Within DFT (LDA), ordered ZnS0.5Se0.5 [No. 115] is found to have a frequency of the lowest Γ-point optical mode (negative values denote imaginary frequencies) of 62.97 cm-1.

MgLaSn [P63/mmc] was studied in hybrid DFT (HSE06), where its calculated band gap equals 0.0 eV.

TaNbAl [No. 107] was studied in DFT (PBEsol) (remark: without LO-TO splitting), where its highest phonon wavenumber at q = 0 (without LO–TO splitting) equals 311 cm-1.

copper indium sulfide [No. 31] was studied in DFT (r2SCAN) (remark: without LO-TO splitting), where its highest phonon wavenumber at q = 0 (without LO–TO splitting) equals 351 cm-1. When CuInS2 (I-42d) is measured, the highest zone-centre phonon is 328 cm⁻¹ (infrared spectroscopy).

Within PET-OMAD-S (machine-learned potential), ordered Ga0.8Al0.2P [No. 82] is found to have a G_Hill of 44.38 GPa, a VRH Young's modulus of 112.2 GPa, a single-crystal elastic constant C11 of 129.3 GPa, a single-crystal elastic constant C12 of 49.17 GPa, a single-crystal elastic constant C13 of 59.44 GPa and a single-crystal elastic constant C33 of 119.3 GPa.

BeZnSe2 [No. 33] (at 3 gigapascals) was studied in B1WC, where its calculated band gap equals 3.8 eV.

SnTeS4 [C2/m] was studied in r²SCAN+D3(BJ), where its calculated band gap equals 0.9 eV.

Within PET-OMat-S (machine-learned potential), In4Ga2As3Sb3 [P3m1] (+1% uniaxial strain along [1-100], other dimensions held) (remark: without LO-TO splitting) is found to have a highest phonon wavenumber at q = 0 (without LO–TO splitting) of 225 cm-1.

Within DFT (PBEsol), In2GeI4 [No. 12] is found to have a frequency of the lowest Γ-point optical mode (negative values denote imaginary frequencies) of 25.54 cm-1.

K2Li2ZrTe4 [No. 21] was studied in HLE17, where its calculated band gap equals 1.8 eV.

rock-salt aluminum nitride ((001) plane strained biaxially by +1%, remaining dimensions unchanged) was studied in PET-OMat-S (machine-learned potential), where its strain energy equals 2.803 meV/atom and its avg. in-plane stress (+ = tension) equals 5.264 GPa.

Ga2At3 [No. 141] was studied in hybrid DFT (HSE06), where its calculated band gap equals 0.0 eV.